First-principles data

[PBEsol] MgInGa₄S₈ (space group F4̄3m), uniaxial [111] strain of -1% (remark: without LO-TO splitting): ω_max(Γ) = 375 cm⁻¹
[LDA] ordered NaAl₀.₅Ga₀.₅S₂ (space group I4̄): directionally averaged hole effective mass (harmonic mean) = 0.656 mₑ, Hill shear modulus = 9.76 GPa, modulus of elasticity (Hill average) = 27.02 GPa, C11 = 88.60 GPa, C12 = 34.35 GPa
[TASK] nickel orthosilicate spinel, biaxially strained by +3% in the (111) plane: largest local magnetic moment (spin contribution) = 1.693 μ_B; vs measured: Ni2SiO4 (Pnma): ordered moment = 2.08 μB (for Ni, the larger of two sites' moments, at 2 K, by neutron diffraction, on a powder)
[HSE06] WNi₄ (space group I4/m): cell volume per atom = 11.3 Å³ per atom; vs measured: volume = 11.67 Å³/atom (diffraction)